I (space group I4/mmm, #139), at 4 GPa
functional: GW (G0W0@PBEsol)
density of states within about 0.2 eV of the Fermi level: 0.435 states/eV per atom
mean Fermi velocity: 13.86 10⁵ m/s

LaIrPb2 (space group Cmcm)
functional: HISS
density of states within about 0.2 eV of the Fermi level: 0.378 states/eV per atom

MoCl3 (space group Pm-3m, #221)
functional: WC
density of states within about 0.2 eV of the Fermi level: 1.183 states/eV per atom
mean Fermi velocity: 3.917 10⁵ m/s

CaCo2As2 (space group I4/mmm, #139)
functional: HSE03
density of states within about 0.2 eV of the Fermi level: 0.309 states/eV per atom
spin polarisation near the Fermi level: 5.72 %
largest spin moment on one atom: 1.038 μB
measured: ordered moment = 0.37 μB (for Co, 10 K, saturation magnetisation)

HfSnTeS3, 2D sheet
functional: TASK
density of states within about 0.2 eV of the Fermi level: 0.156 states/eV per atom

Mg2NiAl (space group P63/mmc), -1.5% uniaxial strain along [1-100]
functional: DFT (r2SCAN)
density of states within about 0.2 eV of the Fermi level: 0.311 states/eV per atom
energy relative to the unstrained cell: 1.360 meV/atom
uniaxial stress, positive in tension: -1.812 GPa

In4NAs3 (space group P3m1, #156), +1% uniaxial strain along [0001]
functional: hybrid DFT (HSE06)
density of states within about 0.2 eV of the Fermi level: 0.061 states/eV per atom
energy relative to the unstrained cell: 0.877 meV/atom
uniaxial stress, positive in tension: 1.062 GPa

NiCu (space group Pm-3m, #221)
functional: r2SCAN+SOC
density of states within about 0.2 eV of the Fermi level: 1.393 states/eV per atom
largest spin moment on one atom: 0.223 μB
largest orbital moment on one atom, in size: 0.032 μB

monteponite (CdO), -4.5% uniaxial strain along [001], other dimensions held
functional: DFT (LDA)
density of states within about 0.2 eV of the Fermi level: 0.119 states/eV per atom
energy relative to the unstrained cell: 24.52 meV/atom
uniaxial stress, positive in tension: -15.29 GPa

TiNi5Cu2 (space group I4/mmm), -1.6% biaxial strain in the (001) plane
functional: hybrid DFT (HSE06)
density of states within about 0.2 eV of the Fermi level: 0.284 states/eV per atom
energy relative to the unstrained cell: 3.194 meV/atom
mean in-plane stress, positive in tension: -2.920 GPa

HfNi2Ru4Zn (space group Amm2), -0.75% biaxial strain in the (001) plane
functional: AM05
density of states within about 0.2 eV of the Fermi level: 0.935 states/eV per atom

BaLi2Ga (space group R-3m, #166), on the lattice of BaCu2Ga
functional: r2SCAN+D3(BJ)
density of states within about 0.2 eV of the Fermi level: 0.525 states/eV per atom
mean Fermi velocity: 4.615 10⁵ m/s

VNi2Te6 (space group C2/m, #12), at 6 GPa
functional: HSE06+D3(BJ)
density of states within about 0.2 eV of the Fermi level: 0.318 states/eV per atom
spin polarisation near the Fermi level: 41.98 %
largest spin moment on one atom: 1.989 μB

TaIr (space group P4/nmm)
functional: optB88-vdW
density of states within about 0.2 eV of the Fermi level: 0.855 states/eV per atom
mean Fermi velocity: 4.319 10⁵ m/s

TmIn3 (space group Pm-3m)
functional: hybrid DFT (HSE06)
density of states within about 0.2 eV of the Fermi level: 0.320 states/eV per atom
spin polarisation near the Fermi level: -4.49 %
largest spin moment on one atom: 1.063 μB

FeAg2Al3Ga3 (space group P-62m, #189), on the lattice of FeZn2Al3Ga3
functional: MS-B86bl
density of states within about 0.2 eV of the Fermi level: 0.601 states/eV per atom